r2SCAN-L gives rhombohedral In₃Al₅P₆Bi₂ (No. 160) a DOS within ~0.4 eV of E_F of 0.152 states/eV per atom. PET-OMat-S (machine-learned potential) predicts that monoclinic Al₂In₂PAs₃ (No. 12) has a mean atomic volume of 20.5 A^3/atom. GGA-PBEsol gives orthorhombic Ga₂SeTe₂ (No. 44) a frequency of the lowest Γ-point optical mode (negative values denote imaginary frequencies) of 45.01 cm⁻¹. rVV10 gives H2Pb2SOI2 (Cm) a calculated band gap E_g of 1.75 eV. rVV10 predicts that rhombohedral GaS (No. 166) (applied [11-20]–[0001] shear of +2.25%) has a frequency of the lowest Γ-point optical mode (negative values denote imaginary frequencies) of 70.52 cm⁻¹. HSE gives rhombohedral RbLi₂YCl₆ (No. 148) (applied [0001]–[1-100] shear of +3.6%) a calculated minimum direct band gap of 6.845 eV, a strain-induced change in total energy of 0.577 meV per atom and a shear stress component of 0.173 GPa. DFT-LDA predicts that tetragonal Cu₃GeS₄ (No. 121) has a mean atomic volume of 17.2 A^3/atom. Experimentally, Cu3GeS4 (C2/c) has a volume of 28.57 Å³/atom (296 K, diffraction). HSE predicts that Nb3B2 (P4/mbm) (remark: doubtful: it includes the strain energy of another functional's geometry) has a formation energy per atom of -0.79 eV per atom.